With r2SCAN+SOC, we obtain for SrTiF6 (R-3m, #166) a calculated Eg (direct) of 5.134 eV.
With hybrid DFT (HSE06), we obtain for NaLiTe (P4/nmm, #129) a calculated Eg (direct) of 3.145 eV and a harmonic mean of the directional hole effective masses of 0.492 m₀.
With HSE06+D3, we obtain for TaO2I (Cmcm, #63) a calculated Eg (direct) of 1.890 eV.
With hybrid DFT (HSE06), we obtain for Cd2HgSSe2 (I-4m2) a calculated Eg (direct) of 0.996 eV.
With hybrid DFT (HSE06), we obtain for the (010) surface of ordered Mg0.5Zn0.5S (Pmc2_1, #26) (6.8 Å thick) a calculated Eg (direct) of 4.018 eV.
With DFT (LDA), we obtain for B2S2O9 (C2, #5) a calculated Eg (direct) of 7.716 eV.
Calculations on the (001) surface of Na2HgF4 (C2/m, #12) (15.3 Å thick) with DFT (PBEsol) yield a calculated Eg (direct) of 2.491 eV.
With hybrid DFT (HSE06), we obtain for the (11-20) surface of ordered In0.5GaAl0.5O3 (R-3, #148) (5.2 Å thick) a calculated Eg (direct) of 3.730 eV.
Calculations on the (11-20) surface of ordered Mg0.25Zn0.75Se0.75Te0.25 (R3m, #160) (8.2 Å thick) with hybrid DFT (HSE06) yield a calculated Eg (direct) of 2.842 eV.
With SG4, we obtain for Ba2Zr3O8 (C2/m, #12) a calculated Eg (direct) of 4.111 eV.
Calculations on the (100) surface of ordered PbS0.25Te0.75 (C2/m, #12) (21.8 Å thick) with WC yield a calculated Eg (direct) of 0.769 eV.
With DFT (LDA), we obtain for α-Zr2N2S a calculated Eg (direct) of 1.530 eV.
Calculations on Rb2HOCl (P2_1/m, #11) with hybrid DFT (HSE06) yield a calculated Eg (direct) of 5.170 eV.
Calculations on LiLa2NbO6 (P2_1/c, #14) with HISS yield a calculated Eg (direct) of 6.000 eV.
Calculations on a sheet of AuGaTe2 (Ibam) (1 layer) with HSE06+D3(BJ) yield a calculated Eg (direct) of 1.931 eV and a harmonic mean of the directional hole effective masses of 0.268 m₀.
Calculations on the (001) surface of Li2O (P4_2/mnm, #136) (4.6 Å thick) with DFT (PBEsol) yield a calculated Eg (direct) of 2.772 eV.
With hybrid DFT (HSE06), we obtain for the (11-20) surface of Ge3Si6C (R3m, #160) (3.7 Å thick) a calculated Eg (direct) of 1.111 eV.
Calculations on tetragonal BaO2 with hybrid DFT (HSE06) yield a calculated Eg (direct) of 3.803 eV.
With DFT (LDA), we obtain for the (100) surface of ordered Cd0.6Zn0.4Se0.2Te0.8 (I-4m2, #119) (8.8 Å thick) a calculated Eg (direct) of 1.319 eV.
With DFT (r2SCAN), we obtain for the (100) surface of LaBS3 (P21/m) (5.0 Å film) a calculated Eg (direct) of 2.292 eV. When bulk LaBS3 (Pna21) is measured, the band gap is 2.9 eV (powder, diffuse reflectance).
Calculations on the (110) surface of zircon-type ScVO4 (I4_1/amd, #141) (7.2 Å thick) with vdW-DF3-opt2 yield a calculated Eg (direct) of 2.553 eV. Measurements on bulk ScVO4 (I41/amd) find an optical gap of 3.49 eV (77 K, lowest band of the luminescence excitation spectrum).
With HSE03, we obtain for the (100) surface of RbNbAsO5Cl (P4/nmm, #129) (13.4 Å thick) a calculated Eg (direct) of 4.571 eV.
Calculations on the (010) surface of K5AuCl4 (C2/m, #12) (8.9 Å thick) with HISS+SOC yield a calculated Eg (direct) of 3.881 eV.
With hybrid DFT (HSE06), we obtain for the (010) surface of IrSiTe (P2_1/c, #14) (6.3 Å thick) a calculated Eg (direct) of 0.629 eV.
Calculations on the (010) surface of Ba2AlSiP (P2_1/m, #11) (17.3 Å thick) with DFT (PBEsol) yield a calculated Eg (direct) of 0.386 eV.
Calculations on BaCdO2 (Pnma) with HSE03 yield a calculated Eg (direct) of 2.170 eV.
With DFT (PBEsol), we obtain for the (100) surface of stannite Cu2HgGeS4 (I-42m) (5.5 Å film) a calculated Eg (direct) of 0.861 eV. Experiment gives bulk Cu2HgGeS4 (high-temperature orthorhombic, Pmn21) a band gap of 1.6 eV.
Calculations on the (100) surface of Ca3N2 (C2/m, #12) (12.1 Å thick) with r2SCAN+rVV10 yield a calculated Eg (direct) of 0.742 eV. Experiment gives bulk Ca3N2 (α, anti-bixbyite, Ia-3) a band gap of 1.55 eV.
Calculations on CaI2 (R-3m, #166) with HSEsol yield a calculated Eg (direct) of 5.084 eV.
Calculations on the (11-20) surface of GaAl3BAs5 (R3m) (3.9 Å film) with HSEsol yield a calculated Eg (direct) of 2.381 eV.
Calculations on the (111) surface of Tl2PtCl6 (Fm-3m, #225) (16.8 Å thick) with hybrid DFT (HSE06) yield a calculated Eg (direct) of 3.081 eV.
Calculations on the (010) surface of CsAsH (C2/m) (8.5 Å film) with HSEsol yield a calculated Eg (direct) of 0.583 eV.